Calculated properties

[MACE-MPA-0 (machine-learned potential)] In1 N7 Sc4 Y2 (space group #166), under 4.5 GPa: volume per atom = 12.3 Å3/atom
[PET-OMat-S (machine-learned potential)] B2 Fe1 W2 (space group #127), uniaxially strained by +1% along [001]: volume per atom = 10.6 Å3/atom
[PBEsol] PbSnHgSe3 (space group P21/m): volume per atom = 28.0 Å3/atom
[HSE06] Au4Al5 (space group P-1): volume per atom = 16.5 Å3/atom
[MACE-MPA-0 (machine-learned potential)] La2Zn3In5 (space group C2): volume per atom = 24.6 Å3/atom
[PBEsol] Ca1 H2 (space group #225): volume per atom = 12.9 Å3/atom [lab value: Ca1 H2 (Pnma): volume = 11.98 Å³/atom (diffraction)]
[PBEsol] Ba2Au6SiGe (space group P4mm), at 4 GPa: volume per atom = 21.3 Å3/atom
[PBEsol] Bi1 Ir1 Sb1 Zr6 (space group #189): volume per atom = 21.6 Å3/atom